TaNbCN (P-6m2) by DFT-PBE -> density of states within about 0.2 eV of the Fermi level 0.490 states/eV per atom
ZrTi3Si3Ge (Pm), -2.25% biaxial strain in the (001) plane, other dimensions held by PET-OMat-S (machine-learned potential) -> energy relative to the unstrained cell 17.82 meV/atom, mean in-plane stress, positive in tension -8.331 GPa
RuNiAl2 (P4/mmm), -0.8% biaxial strain in the (001) plane by MACE-MPA-0 (machine-learned potential) -> volume 12.8 Å³ per atom
InGa2Al2P5 (Cm) by GFN1-xTB (tight binding) -> elastic Debye temperature 383.2 K
Ti3SiO8 (C2/m), -1% biaxial strain in the (001) plane by GFN1-xTB (tight binding) -> energy relative to the unstrained cell 1.895 meV/atom, mean in-plane stress, positive in tension -3.414 GPa
CaCu5-type YCo5 by DFT-r2SCAN -> density of states within about 0.2 eV of the Fermi level 1.159 states/eV per atom, spin polarisation near the Fermi level -77.95 %, largest spin moment on one atom 1.751 μB [experiment: ordered moment = 1.77 μB (for Co, the larger of two sites' moments, by polarised neutron diffraction)]
PdCo3 (Pm-3m) by WC -> calculated band gap 0.00 eV
CoNiAl3 (R3m), -1% biaxial strain in the (0001) plane by DFT-PBEsol -> density of states within about 0.2 eV of the Fermi level 0.917 states/eV per atom, spin polarisation near the Fermi level -47.71 %, largest spin moment on one atom 1.125 μB, energy relative to the unstrained cell 1.338 meV/atom, mean in-plane stress, positive in tension -1.633 GPa
InGaO3 (R32), -1.5% biaxial strain in the (11-20) plane by DFT-PBE -> volume 11.4 Å³ per atom [experiment: unstrained InGaO3 (P63/mmc): volume = 11.42 Å³/atom (diffraction)]
HfTaNbSe6 (P3m1) by rev-vdW-DF2 -> density 7.554 g/cm³, mean distance to the nearest neighbour 2.629 Å, lattice constant a 3.557 Å, lattice constant c 18.58 Å, mean distance from the Ta site to its 6 nearest neighbours 2.620 Å
K2AgBi (Cmcm), -1.5% uniaxial strain along [100] by HSE06@PBE -> calculated smallest direct gap 1.499 eV
In2GaAlSb4 (P-4m2), +1% uniaxial strain along [001] by DFT-r2SCAN -> energy relative to the unstrained cell 0.521 meV/atom, uniaxial stress, positive in tension 0.528 GPa
Ga3AsSb2 (P3m1), +3% biaxial strain in the (0001) plane by PBE+D4 -> density of states within about 0.2 eV of the Fermi level 0.047 states/eV per atom
ReMn9Ru3B (P63/mmc) by DFT-PBE -> net moment 1.94 μB per atom
ordered In0.875Ga0.125 (Cmmm), +1.5% uniaxial strain along [100], other dimensions held by DFT-PBE -> mean distance to the nearest neighbour 3.283 Å, shortest distance from In to its first shell of neighbours 3.282 Å, longest distance from In to its first shell of neighbours 3.423 Å
Ni4InGe (P-6m2) by BLYP -> density of states within about 0.2 eV of the Fermi level 0.619 states/eV per atom